Computed values

Crystal & Symmetry & measured & Method & Volume per atom [Å³ per atom] \\
\hline
rock-salt NbC & Fm-3m & volume = 11.16 Å³/atom (diffraction) & r²SCAN & 11.3 \\